Computed values

According to MACE-MPA-0 (machine-learned potential), CuNiTa in P-6m2 (remark: without LO-TO splitting) has a maximum zone-center phonon frequency (no LO-TO splitting) of 243 cm⁻¹.
According to DFT (PBEsol), SnCuPTe in R3m (remark: without LO-TO splitting) has a maximum zone-center phonon frequency (no LO-TO splitting) of 337 cm⁻¹.
According to hybrid DFT (HSE06), ScZrSi2P2 in P4mm (on the lattice of ScZrSi2As2) (remark: without LO-TO splitting) has a maximum zone-center phonon frequency (no LO-TO splitting) of 312 cm⁻¹.
At the DFT (r2SCAN) level, MgMoN2 in P63/mmc (remark: without LO-TO splitting) shows a maximum zone-center phonon frequency (no LO-TO splitting) of 793 cm⁻¹.
According to DFT (PBEsol), ZnAg2SiS2Se2 in C2 (remark: without LO-TO splitting) has a maximum zone-center phonon frequency (no LO-TO splitting) of 482 cm⁻¹.
According to DFT (PBEsol), ilmenite-type NbLiO3 in R-3 (shear strain of +3% between the [1-100] and [11-20] directions) (remark: without LO-TO splitting) has a maximum zone-center phonon frequency (no LO-TO splitting) of 774 cm⁻¹. Experiment gives unstrained NbLiO3 (R-3) a highest zone-centre phonon of 738 cm⁻¹ (powder, Raman scattering).
According to DFT (PBEsol), Ga3PAsSb in P3m1 (lattice parameters set to In3PAsSb values) (remark: without LO-TO splitting) has a maximum zone-center phonon frequency (no LO-TO splitting) of 280 cm⁻¹.
At the DFT (r2SCAN) level, AlAgSiO4 in I-4 (remark: without LO-TO splitting) shows a maximum zone-center phonon frequency (no LO-TO splitting) of 968 cm⁻¹.
According to DFT (PBEsol), RuTi4 in I4/m (remark: without LO-TO splitting) has a maximum zone-center phonon frequency (no LO-TO splitting) of 288 cm⁻¹.
According to DFT (r2SCAN), HfZr3Pt2 in P4mm (remark: without LO-TO splitting) has a maximum zone-center phonon frequency (no LO-TO splitting) of 226 cm⁻¹.
According to DFT (r2SCAN), Al2In2P3As in P3m1 (lattice parameters set to Ga2Al2P3As values) (remark: without LO-TO splitting) has a maximum zone-center phonon frequency (no LO-TO splitting) of 499 cm⁻¹.
According to PET-OMat-S (machine-learned potential), MnOsAl in P4/nmm (remark: without LO-TO splitting) has a maximum zone-center phonon frequency (no LO-TO splitting) of 362 cm⁻¹.